[rigid-ion Morse (force field)] ZnSiO3 (Cm), -1% uniaxial strain along [001]: strain energy = 0.412 meV per atom, σ (uniaxial, tension positive) = -1.274 GPa
[GGA-PBE] O6 Si2 Sn1 (C222, #21): V/N = 16.6 Å3/atom
[GGA-PBEsol] Co1 Ge1 V1 (P6₃/mmc, #194), constrained to the MnCoGe lattice: electronic density of states near the Fermi level (within about 0.2 eV) = 0.993 states/eV per atom, largest on-site spin moment = 0.000 μB
[GGA-PBE] Ni1 Pt1 Si2 (Pmn2₁, #31), biaxially strained by -1.6% in the (100) plane: V/N = 13.7 Å3/atom
[SevenNet-0 (machine-learned potential)] Hf1 S3 Se1 Sn1, nanosheet: formation energy per atom = -0.96 eV/atom
[WC] O5 Ta1 V1 (Pmn2₁, #31), biaxially strained by -0.8% in the (010) plane: V/N = 12.8 Å3/atom; vs measured: unstrained O5 Ta1 V1 (Pnma): volume = 16.19 Å³/atom (diffraction)
[PW91] LuCo3B2 (P6/mmm): electronic density of states near the Fermi level (within about 0.2 eV) = 0.512 states/eV per atom
[PBE0@PBE] Na2TaNbO6 (P4/mmm): theoretical E_gap = 4.38 eV
[r2SCAN meta-GGA] In2 Se1 Te1, nanosheet (remark: doubtful): E_vac − E_VBM = 5.67 eV
[MACE-MPA-0 (machine-learned potential)] Bi1 Mn2 O6 Sr1 (I4mm, #107), under uniaxial strain of -2.4% in the [100] direction: strain energy = 4.200 meV per atom, σ (uniaxial, tension positive) = -4.626 GPa
[GGA-PBE] Al3 Ga1 Sc2 Si4 Ta2 (C2, #5): theoretical E_gap = 0.00 eV
[rev-vdW-DF2] hexagonal BN, under uniaxial strain of +1.5% in the [0001] direction, other dimensions fixed: theoretical E_gap = 3.56 eV; vs measured: unstrained BN (hexagonal, P63/mmc): band gap = 6.0 eV (direct)
[HSE06@PBE] Al2 F8 K1 Tl1 (Cmmm, #65), biaxially strained by +1% in the (001) plane: theoretical lowest direct bandgap = 7.240 eV
[rev-vdW-DF2] LiPdGa2 (Fm-3m), at 5 GPa: V/N = 13.8 Å3/atom; vs measured: LiPdGa2 (Fm-3m) at ambient pressure: volume = 13.87 Å³/atom (diffraction)
[rigid-ion Morse (force field)] O9 Sr3 Ti2 Zr1 (P-3m1, #164), shear strain of +1.5% between the [11-20] and [0001] directions: strain energy = 0.792 meV per atom, shear stress τ = 1.321 GPa
[PET-MAD-S 1.6 (machine-learned potential)] Co1 Fe2 (R32, #155), biaxially strained by -1.5% in the (0001) plane: strain energy = 8.527 meV per atom, average in-plane normal stress (+ tensile, − compressive) = -9.511 GPa